PBE gives hcp Zn in P63/mmc (remark: without LO-TO splitting) a top zone-centre optical mode of 132 cm^-1. In the lab, it shows a highest zone-centre phonon of 4.57 THz (hcp, 80 K, Γ3+ mode). RPBE gives cubic BAs in F-43m a formation energy of 0.01 eV atom⁻¹. r2SCAN0 predicts that cubic Ni₃S₄ in Fd3̄m, no. 227 has a volume per atom of 16.2 A^3/atom. When Ni3S4 (Fd-3m) is measured, the volume is 15.10 Å³/atom (diffraction). r2SCAN gives NaCl-type CaSe an ion-clamped dielectric constant of 5.08. When it is measured, the electronic permittivity is 5.04 (rock-salt).